Computed values

Task: estimate the HSE06@PBE result for monoclinic Ge8SSe4Te3 in Pm ([010] axis strained uniaxially by +1.5%).
Answer: computed smallest direct gap 0.851 eV

Task: estimate the PBE result for 2H delafossite CuInO2 (under +1.2% shear between [11-20] and [0001]).
Answer: computed smallest direct gap 0.589 eV

Q: What does PBEsol+U give for trigonal LaTiAsO6 in P312?
A: The computed smallest direct gap is 2.854 eV.

Task: estimate the LDA result for hexagonal MoWS4 in P-6m2.
Answer: computed smallest direct gap 1.609 eV
Measurements on Mo0.5W0.5S2 (alloy, 2H, P63/mmc) find a smallest direct gap of 1.94 eV (80 K, reflectance spectroscopy).

Task: estimate the GW (G₀W₀@PBE) result for cubic HfO2.
Answer: computed smallest direct gap 5.439 eV
In the lab, HfO2 (monoclinic, P21/c) shows a smallest direct gap of 5.61 eV (powder, 300 K, diffuse reflectance).

Task: estimate the HSE06@PBE result for H4MgZnO4 in C2/m (+0.75% uniaxial strain along [010]).
Answer: computed smallest direct gap 5.370 eV

Task: estimate the LDA result for cubic K2SnCl6 in Fm-3m ([110] axis strained uniaxially by +2.4%).
Answer: computed smallest direct gap 2.035 eV

Q: What does WC give for monoclinic SnSi3O8 in C2 (lattice fixed to that of GeSi3O8)?
A: The computed smallest direct gap is 3.424 eV.

Q: What does HSE06@PBE give for SnSiO4 in P21/c (-1% uniaxial strain along [100])?
A: The computed smallest direct gap is 4.038 eV.

Q: What does LDA give for orthorhombic Na2MgSe2 in Ibam ([001] axis strained uniaxially by -2.4%)?
A: The computed smallest direct gap is 2.105 eV.

Q: What does GW (G₀W₀@PBE) give for orthorhombic Al4PAs3 in Pmm2 ((001) biaxial strain, ε = +2.25%)?
A: The computed smallest direct gap is 1.805 eV.

Task: estimate the r²SCAN+rVV10 result for In5P2As2Sb in I-4m2.
Answer: computed smallest direct gap 0.212 eV

Task: estimate the r²SCAN+D3(BJ) result for trigonal Hf2ZrS5Se in P3m1 ((0001) biaxial strain, ε = -1.5%).
Answer: computed smallest direct gap 1.320 eV

Q: What does PBE give for rhombohedral Li2TaNbO6 in R-3 (uniaxial [0001] strain of +1.5%, laterally clamped)?
A: The computed smallest direct gap is 2.909 eV.

Q: What does PBEsol give for tetragonal HfZrS4 in I41/a?
A: The computed smallest direct gap is 1.083 eV.

Task: estimate the PBE0 result for rhombohedral V2Mo2O11 in R-3m ([0001] axis strained uniaxially by -1%).
Answer: computed smallest direct gap 2.447 eV